| Compound | Symmetry | System | Method | Remark | Result | experiment |
|---|---|---|---|---|---|---|
| SnKBr3 | Cmcm | Sn_Br (q = 0) (next to 2 Sn), 30-atom cell | HSE06 | - | calculated largest eigenvalue gap in the neighborhood of the Fermi level 0.649 eV; calculated ε(lowest unoccupied) − ε(highest occupied) 0.566 eV; M_tot per cell 1 μ_B; largest atomic spin magnetic moment 0.216 μ_B | - |
| KRbU2O6 | Fm-3m | - | r²SCAN | - | isotropic shear modulus μ (Hill approximation) 74.09 GPa; modulus of elasticity (Hill average) 190.0 GPa; highest Gamma-point phonon wavenumber of the calculated cell 804.6 cm^-1; largest atomic spin magnetic moment 1.083 μ_B; RbUO3–KUO3 mixing energy (Pm-3m endmembers as reference) 0.691 meV atom⁻¹; Voigt-Reuss-Hill Poisson ratio ν_VRH 0.282 | - |
| MoTa3 | Imma | (110) face, 7.9 Å film | PBEsol | - | specific surface energy 3.1 J/m2 | - |
| AlGa3P2Sb2 | R3m | (11-20) face, 4.1 Å film | BEEF-vdW | doubtful: it includes the strain energy of another functional's geometry | specific surface energy 0.4 J/m2 | - |
| Al8Zr3Y | R3m | - | HSE06 | - | N(E) within ~0.4 eV of E_F 0.299 states/eV per atom | - |
| In2Al2N3Sb | Pm | C substituting for N (site 3 of 6), 1 in 12 | r²SCAN | - | energy of substitution 1.7 eV | - |
| SrMgSn | Pnma | (100) surface, 16.2 Å film | SCAN+rVV10 | - | work function 4.2 eV | - |
| Sc6Sb2As3Te | C2/m | Sc_Sb (q = 0), 36-atom cell, from the pure elements | PBEsol | - | defect formation enthalpy ΔH_f 3.5 eV | - |
| Ag3SiTe4 | I-42m | Al_Si, 1 in 5 | PBEsol | - | energy of substitution -0.6 eV | - |
| In4P3Sb | P1 | Ge_Sb (site 1 of 2), 1 in 4 | HSE06 | doubtful | energy of substitution 0.8 eV | - |
| Pd2ZrSr | P4/mmm | - | PBEsol | - | average volume per atom 21 Å^3/atom | - |
| MgPdAg4Au2 | Fmmm | - | PBEsol | - | N(E) within ~0.4 eV of E_F 0.328 states/eV per atom; MgPdAu6–MgPdAg6 mixing energy (I4/mmm endmembers as reference) 1.284 meV atom⁻¹ | - |
| Zn3Be2Se5 | R3m | - | PBEsol | - | heat of formation -0.7 eV atom⁻¹ | - |
| Sn2NbHfS8 | - | V_Sn (q = 0) (site 2 of 2) in a sheet, 36-atom cell | HSE12s | - | N(E) within ~0.4 eV of E_F 0.230 states/eV per atom | - |
| InScYN3 | Pmmn | (010) face, 4.7 Å film | HSE06 | - | calculated band gap E_g 2.4 eV | - |
| PdCa3Ba | - | (10-10) slab, about 14 Å thick (on the ordered crystal's own axes), with Sr for the outermost Ba | r²SCAN | - | N(E) within ~0.2 eV of E_F 0.771 states/eV per atom | - |
| CaSrSSe | R3m | V_Sr (q = 0), 28-atom cell, from the pure elements | PBEsol | - | defect formation enthalpy ΔH_f 6.9 eV | - |
| MgScSe2 | P-3m1 | neutral Sc interstitial, 36-atom cell | r²SCAN | - | largest host-atom relaxation distance 0.741 Å | - |
| AuBa2N2 | P-1 | - | r2SCAN+D3(BJ)-ATM | - | N(E) within ~0.4 eV of E_F 0.501 states/eV per atom | - |
| Bi2Ni | Pa-3 | (001) face, 9.7 Å film | r²SCAN | - | mean nearest-neighbour (NN) spacing 2.634 Å; height difference between the highest and lowest nuclei in the film 7.940 Å; closest atom–atom distance 2.585 Å | - |
| Cd4ZnSeTe4 | R3m | (11-20) surface, 8.9 Å film | vdW-DF3-opt2 | - | ionization potential 5.5 eV | - |
| MoSnSe4 | Cm | 2D sheet, 2 layers | rVV10 | - | N(E) within ~0.2 eV of E_F 0.432 states/eV per atom | - |
| IrSc6O12 | R-3 | Ir_i (q = 0), 38-atom cell | HSE06 | - | calculated largest eigenvalue gap in the neighborhood of the Fermi level 1.515 eV; calculated ε(lowest unoccupied) − ε(highest occupied) 1.203 eV; M_tot per cell 1 μ_B; largest atomic spin magnetic moment 0.744 μ_B | - |
| MoW5Al8 | Cmmm | - | PBEsol | - | average volume per atom 15 Å^3/atom | - |
| Zn3CdS2Se2 | Cm | (010) face, 9.9 Å film | SOGGA | doubtful: it includes the strain energy of another functional's geometry | specific surface energy 0.4 J/m2 | - |
| Hg6CdBeSe8 | P-42m | - | SCAN0 | - | calculated largest eigenvalue gap in the neighborhood of the Fermi level 1.261 eV; calculated ε(lowest unoccupied) − ε(highest occupied) 1.261 eV | - |
| RuFrF6 | R-3m | (11-20) face, 12.2 Å film | r2SCAN+D3(BJ) | - | net magnetization 0.4 μB/atom | - |
| galena (PbS) | - | As_Pb, 1 in 16 | MACE-MPA-0 (machine-learned potential) | - | energy of substitution 1.3 eV | - |
| GaS | R-3m | B_S, 1 in 14 | HSE06+D3(BJ) | - | calculated largest eigenvalue gap in the neighborhood of the Fermi level 1.674 eV; calculated ε(lowest unoccupied) − ε(highest occupied) 0.000 eV | GaS (3-layer polytype, R-3m): band gap 2.55 eV (film, room-temperature photoluminescence) |
| Au5Nb | P2/m | - | r²SCAN | - | Debye temperature derived from elastic moduli 169.9 K | - |
| Ga4Ir2Sc3 | C2/m | (001) face, 13.9 Å film | HSE06 | doubtful: it includes the strain energy of another functional's geometry | specific surface energy 1.5 J/m2 | - |
| Cu3Ni | P4/mmm | (110) face, 3.5 Å film | PBEsol | - | specific surface energy 2.1 J/m2 | - |